{"formula": "monoclinic ScLaGeO5", "sg": "C2/c", "case": "Y replacing La, 1-in-4 replacement", "xc": "DFT (r2SCAN)", "computed width of the largest electronic gap close to EF [eV]": 4.524, "computed gap between the highest occupied and lowest unoccupied levels [eV]": 4.524}
{"formula": "h-tungsten trioxide", "sg": "P6/mmm", "xc": "r2SCANh", "computed width of the largest electronic gap close to EF [eV]": 1.628, "computed gap between the highest occupied and lowest unoccupied levels [eV]": 1.628, "experimental value": "WO3 (hexagonal, P6/mmm): band gap 2.74 eV (nanostructure, UV-vis diffuse reflectance)"}
{"formula": "Rb2AgVSe4", "sg": "Fddd", "case": "Sn substituting for V, 1 in 4", "xc": "DFT (r2SCAN)", "computed width of the largest electronic gap close to EF [eV]": 1.284, "computed gap between the highest occupied and lowest unoccupied levels [eV]": 0.000}
{"formula": "Ruddlesden-Popper barium orthostannate", "sg": "I4/mmm", "case": "Y replacing Ba, 1-in-10 replacement", "xc": "hybrid DFT (HSE06)", "remark": "doubtful: a missing or small moment may come from starting with too little spin, or none", "computed width of the largest electronic gap close to EF [eV]": 3.425, "computed gap between the highest occupied and lowest unoccupied levels [eV]": 0.000}
{"formula": "WMo3Se5Te3", "sg": "Pm", "xc": "r2SCAN+rVV10", "computed width of the largest electronic gap close to EF [eV]": 0.885, "computed gap between the highest occupied and lowest unoccupied levels [eV]": 0.885}
{"formula": "orthorhombic silver(III) oxide (Ag2O3)", "sg": "Fdd2", "xc": "mBEEF", "computed width of the largest electronic gap close to EF [eV]": 0.784, "computed gap between the highest occupied and lowest unoccupied levels [eV]": 0.784}
{"formula": "tetragonal Al2CoS4", "sg": "I4_1/amd", "xc": "hybrid DFT (HSE06)", "remark": "not the ground state", "computed width of the largest electronic gap close to EF [eV]": 2.303, "computed gap between the highest occupied and lowest unoccupied levels [eV]": 2.303, "max. atomic spin moment ms [μB]": 2.591}
{"formula": "spinel zinc gallate", "sg": "Fd-3m", "xc": "hybrid DFT (HSE06)", "computed width of the largest electronic gap close to EF [eV]": 4.383, "computed gap between the highest occupied and lowest unoccupied levels [eV]": 4.383}
{"formula": "orthorhombic ZnCd2MgTe4", "sg": "Pmm2", "case": "neutral Zn vacancy defect, 32-site supercell", "xc": "r2SCAN+rVV10", "computed width of the largest electronic gap close to EF [eV]": 1.732, "computed gap between the highest occupied and lowest unoccupied levels [eV]": 0.000}
{"formula": "monoclinic W3S4Te2", "sg": "Cm", "case": "Se replacing Te (site 1 of 2), 1-in-6 replacement", "xc": "r2SCAN+rVV10", "computed width of the largest electronic gap close to EF [eV]": 0.972, "computed gap between the highest occupied and lowest unoccupied levels [eV]": 0.972}
{"formula": "rhombohedral Mn2La3Sb3O14", "sg": "R-3m", "xc": "CAM-B3LYP", "computed width of the largest electronic gap close to EF [eV]": 5.322, "computed gap between the highest occupied and lowest unoccupied levels [eV]": 5.322, "max. atomic spin moment ms [μB]": 4.448}
{"formula": "scheelite-type BaWO4", "sg": "I41/a", "case": "neutral F interstitial, 24-atom cell", "xc": "DFT (PBEsol)", "computed width of the largest electronic gap close to EF [eV]": 3.155, "computed gap between the highest occupied and lowest unoccupied levels [eV]": 0.944}
{"formula": "triclinic Ga5In3Se4S4", "sg": "P1", "case": "P replacing S (site 2 of 4), 1-in-8 replacement", "xc": "HSE06+D3(BJ)", "computed width of the largest electronic gap close to EF [eV]": 0.807, "computed gap between the highest occupied and lowest unoccupied levels [eV]": 0.000}
{"formula": "triclinic Ga5In2P2As5", "sg": "P1", "case": "Ge replacing In (next to 4 As), 1-in-4 replacement", "xc": "DFT (r2SCAN)", "computed width of the largest electronic gap close to EF [eV]": 0.659, "computed gap between the highest occupied and lowest unoccupied levels [eV]": 0.000}
{"formula": "orthorhombic ordered AlP0.75As0.25", "sg": "Amm2", "case": "neutral P vacancy defect (site 2 of 4), 32-site supercell", "xc": "DFT (r2SCAN)", "computed width of the largest electronic gap close to EF [eV]": 0.904, "computed gap between the highest occupied and lowest unoccupied levels [eV]": 0.000}
{"formula": "orthorhombic CdZn2Te3", "sg": "Cmc2_1", "case": "In replacing Zn, 8.33% In doping", "xc": "hybrid DFT (HSE06)", "computed width of the largest electronic gap close to EF [eV]": 1.628, "computed gap between the highest occupied and lowest unoccupied levels [eV]": 0.000}